First-principles data

* AlZrTaC3 (C2): PW91 average DOS within approximately ±0.4 eV of the Fermi level 0.181 states/eV per atom
* VMoGeSi3 (Amm2): GGA-PBEsol average DOS within approximately ±0.2 eV of the Fermi level 0.368 states/eV per atom
* ordered Na0.5Li0.5I3O8 (P-4), +1.6% (100) biaxial strain: GGA-PBE length of lattice vector c 6.126 Å
* Ge2BC2 (I4/mmm): GGA-PBEsol formation energy per atom 0.91 eV per atom
* KSrI3 (P4/mbm): PET-OMAD-S (machine-learned potential) average volume per atom 46.6 A^3/atom
* ZrSi3O8 (P2/m): GGA-PBEsol harmonic average of the effective mass of holes over crystal directions 1.750 m_0
* Pb2HgS3 (P-3m1): GGA-PBE (remark: doubtful: the gap is so narrow that the bands may be inverted) electron effective mass 0.17 m_0
* SiCO4 (P21), +0.8% (010) biaxial strain: DFT-LDA E(ε) − E(0) 0.750 meV/atom, average in-plane stress (tensile positive) 1.552 GPa
* ordered W0.5Mo0.5Te2 (P-6m2): rev-vdW-DF2 elastic stiffness c33 42.53 GPa, elastic stiffness c44 13.53 GPa, Hill-averaged Poisson ratio 0.226
* MoReS2Se2, freestanding sheet: MS2 electron work function 4.45 eV
* Pt2CuAl (P4/mmm): DFT-LDA average volume per atom 13.4 A^3/atom
* potassium hexafluorocobaltate(III) (K3CoF6) (Fm-3m), +3% (001) biaxial strain: GGA-PBE net magnetic moment μ 0.40 μ_B/atom
* GeSSe, freestanding sheet: HSE06@PBE (remark: doubtful) valence band maximum below the vacuum level 6.48 eV
* Pb2Zn3P2O2 (I4/mmm), ε_[100] = -1.2%, uniaxial: DFT-LDA computed band gap 0.00 eV
* NbSe2, sheet, -1% uniaxial strain along a shortest lattice vector: GGA-PBE electron work function 5.52 eV
* wolframite-type magnesium tungstate (P2/c): GGA-PBEsol lowest q = 0 optical phonon frequency ν_opt (minus sign if imaginary) 100.7 1/cm, direction-averaged optical dielectric constant 4.429, isotropically averaged refractive index n(λ → ∞) 2.104 [experiment: refractive index 2.167 (at 1064 nm, greatest principal value, prisms)]
* ordered Hf0.25Zr0.75O2 (C222): GGA-PBEsol density ρ 5.691 g/cm^3, average distance from each atom to its closest neighbor 2.059 Å, lattice constant a 5.648 Å, b-axis length 10.61 Å, length of lattice vector c 5.648 Å, mean distance between the zirconium site and the 6 closest atoms 2.092 Å
* ordered Ga0.8Al0.2As0.2P0.2Sb0.6 (P1), P1-ordered, unlike-pair fraction 80%: PET-MAD-S 1.6+D3(BJ) (machine-learned potential) formation energy per atom -0.30 eV per atom
* ordered Ga0.5Al0.5Sb (P-4m2): GGA-PBEsol bulk modulus 53 GPa
* WRu3O8 (P2/m), +1.5% biaxial strain in the (001) plane: r²SCAN+rVV10 (remark: doubtful: the average over energy may be far from the value at the Fermi level itself, and can even change the other way) average DOS within approximately ±0.4 eV of the Fermi level 0.532 states/eV per atom
* ordered Sn0.5Ge0.5S0.5Se0.5, freestanding sheet, in-plane εxx = εyy = +4%: HSEsol (remark: doubtful: the k-points may have missed a band edge, or a crossing of bands) computed band gap 1.89 eV
* α-Sr3P2O8 (R-3m), +1% uniaxial strain along [11-20]: WC computed minimum direct band gap 5.776 eV
* C14 Laves phase ThMn2 (P63/mmc): r²SCAN net magnetic moment μ 2.12 μ_B/atom
* TaReS3Se (P3m1): GGA-PBEsol (remark: doubtful: it includes the strain energy of another functional's geometry) formation energy per atom -0.75 eV per atom
* anatase-type SnO2 (I41/amd): PET-OMat-S (machine-learned potential) average volume per atom 14.2 A^3/atom [experiment: SnO2 (P42/mnm): volume 11.92 Å³/atom (diffraction)]
* ordered Cd0.5Hg0.5Te (P3m1): PW91 (remark: doubtful: it includes the strain energy of another functional's geometry) formation energy per atom -0.30 eV per atom
* Au3Ag3Sn2 (Pm), applied [001]–[010] shear of +4.5%: vdW-DF-C09 (remark: doubtful) average DOS within approximately ±0.2 eV of the Fermi level 0.300 states/eV per atom
* VPO5 (C2/m), +3% shear strain between [010] and [100]: GGA-PBEsol harmonic average of the effective mass of holes over crystal directions 2.315 m_0, E(ε) − E(0) 0.349 meV/atom, shearing stress 0.300 GPa
* In2GaTe3 (P-3m1): GGA-PBEsol average volume per atom 27.4 A^3/atom
* Sn6C5Ge (P3m1), at 2 GPa: PBE+D3 average volume per atom 17.9 A^3/atom
* CrMoS6 (P4/mmm), under 4 GPa: GGA-PBEsol spin polarization P close to the Fermi level 21.81 %, largest on-site spin moment 0.669 μB
* cubic barium titanate (Pm-3m), relaxed from Pm-3m: MACE-MPA-0 (machine-learned potential) isotropic shear modulus μ (Hill approximation) 104.8 GPa, aggregate Young's modulus Y (VRH) 261.5 GPa, elastic stiffness c11 285.3 GPa, elastic stiffness c12 115.9 GPa, elastic stiffness c44 120.9 GPa, Hill-averaged Poisson ratio 0.247 [experiment: Young's modulus 120 GPa (cubic, ceramic, above Tc), C11 214 GPa (cubic), C12 140 GPa (cubic), C44 119 GPa (cubic); BaTiO3 (P4mm): Poisson's ratio 0.3 (ceramic, poled, 5.55 g/cm3); BaTiO3 (tetragonal, P4mm): shear modulus 67 GPa (293 K, polycrystal average from single-crystal data)]